{"formula": "VSiO₄", "sg": "I4₁md", "xc": "DFT-PBEsol", "c44 [GPa]": 162.3, "ν (Hill average)": 0.272, "longitudinal acoustic velocity (polycrystalline average) [km s⁻¹]": 10.19, "S-wave velocity of the polycrystalline material [km s⁻¹]": 5.705, "Debye temperature Θ_D from the average sound velocity [K]": 918.1}
{"formula": "NbTiN₂", "sg": "P3m1", "xc": "MACE-MPA-0 (machine-learned potential)", "c44 [GPa]": 55.17, "ν (Hill average)": 0.385, "longitudinal acoustic velocity (polycrystalline average) [km s⁻¹]": 7.276, "S-wave velocity of the polycrystalline material [km s⁻¹]": 3.151, "Debye temperature Θ_D from the average sound velocity [K]": 457.6}
{"formula": "ZrTaN₂", "sg": "P6̄", "xc": "PET-OMAD-S (machine-learned potential)", "c44 [GPa]": 164.6, "ν (Hill average)": 0.253, "longitudinal acoustic velocity (polycrystalline average) [km s⁻¹]": 6.609, "S-wave velocity of the polycrystalline material [km s⁻¹]": 3.801, "Debye temperature Θ_D from the average sound velocity [K]": 551.2}
{"formula": "Zn₃Ca₂Si", "sg": "R3̄m", "xc": "PET-OMAD-S (machine-learned potential)", "c44 [GPa]": 34.07}
{"formula": "Mg₂KRbF₆", "sg": "P4/mmm", "xc": "SevenNet-l3i5 (machine-learned potential)", "c44 [GPa]": 43.47, "ν (Hill average)": 0.236, "longitudinal acoustic velocity (polycrystalline average) [km s⁻¹]": 5.870, "S-wave velocity of the polycrystalline material [km s⁻¹]": 3.449, "Debye temperature Θ_D from the average sound velocity [K]": 475.8}
{"formula": "HgInO", "sg": "P4/mmm", "xc": "DFT-PBEsol", "c44 [GPa]": -1.04}
{"formula": "GeSi₁₃", "sg": "R3m", "xc": "Tersoff (force field)", "c44 [GPa]": 46.12, "ν (Hill average)": 0.269, "H_V (empirical estimate) [GPa]": 7.909, "longitudinal acoustic velocity (polycrystalline average) [km s⁻¹]": 8.036, "S-wave velocity of the polycrystalline material [km s⁻¹]": 4.515, "Debye temperature Θ_D from the average sound velocity [K]": 549.1}
{"formula": "CdZn3S2Se2", "sg": "R3m", "xc": "MACE-MPA-0 (machine-learned potential)", "c44 [GPa]": 19.64, "ν (Hill average)": 0.317, "longitudinal acoustic velocity (polycrystalline average) [km s⁻¹]": 4.327, "S-wave velocity of the polycrystalline material [km s⁻¹]": 2.241, "Debye temperature Θ_D from the average sound velocity [K]": 261.0}
{"formula": "PdSi", "sg": "Pm3̄m", "xc": "DFT-PBEsol", "c44 [GPa]": 46.34, "ν (Hill average)": 0.419, "longitudinal acoustic velocity (polycrystalline average) [km s⁻¹]": 5.194, "S-wave velocity of the polycrystalline material [km s⁻¹]": 1.943, "Debye temperature Θ_D from the average sound velocity [K]": 273.8}
{"formula": "ZrSi₅N₈", "sg": "I4̄", "xc": "PET-OMat-S (machine-learned potential)", "remark": "doubtful: the cell is unstable against strain in DFT", "c44 [GPa]": 129.2}
{"formula": "Sc4In3N7", "sg": "R-3m", "case": "R-3m order with 14% unlike pairs", "xc": "PET-OMAD-S (machine-learned potential)", "c44 [GPa]": 109.2, "ν (Hill average)": 0.233, "longitudinal acoustic velocity (polycrystalline average) [km s⁻¹]": 7.531, "S-wave velocity of the polycrystalline material [km s⁻¹]": 4.444, "Debye temperature Θ_D from the average sound velocity [K]": 644.9}
{"formula": "Ga₂In₃NSb₄", "sg": "R3m", "xc": "PET-OMAD-S (machine-learned potential)", "c44 [GPa]": 16.22}
{"formula": "Au", "xc": "DFT (LDA)", "c44 [GPa]": 37.35, "ν (Hill average)": 0.439, "longitudinal acoustic velocity (polycrystalline average) [km s⁻¹]": 3.407, "S-wave velocity of the polycrystalline material [km s⁻¹]": 1.128, "Debye temperature Θ_D from the average sound velocity [K]": 149.6, "lab value": "C44 42 GPa (fcc, 298 K), Poisson's ratio 0.42 (fcc, as drawn), longitudinal speed of sound 3.24 km/s (polycrystal, 295 K), transverse speed of sound 1.2 km/s (approximate), Debye temperature 164 K (calorimetric)"}
{"formula": "Rb2ZnSeSO6", "sg": "R-3m", "xc": "SevenNet-0 (machine-learned potential)", "c44 [GPa]": 11.26, "ν (Hill average)": 0.421, "longitudinal acoustic velocity (polycrystalline average) [km s⁻¹]": 3.572, "S-wave velocity of the polycrystalline material [km s⁻¹]": 1.322, "Debye temperature Θ_D from the average sound velocity [K]": 177.7}
{"formula": "CaBa₂Si₆", "sg": "P3̄m1", "xc": "PET-OMat-S (machine-learned potential)", "c44 [GPa]": 46.47, "ν (Hill average)": 0.240, "longitudinal acoustic velocity (polycrystalline average) [km s⁻¹]": 5.138, "S-wave velocity of the polycrystalline material [km s⁻¹]": 3.005, "Debye temperature Θ_D from the average sound velocity [K]": 342.9}
{"formula": "GaIn₂Sb₃", "sg": "P3m1", "xc": "DFT-PBE", "remark": "doubtful", "c44 [GPa]": 18.38, "ν (Hill average)": 0.276, "H_V (empirical estimate) [GPa]": 3.080, "longitudinal acoustic velocity (polycrystalline average) [km s⁻¹]": 3.507, "S-wave velocity of the polycrystalline material [km s⁻¹]": 1.952, "Debye temperature Θ_D from the average sound velocity [K]": 199.1}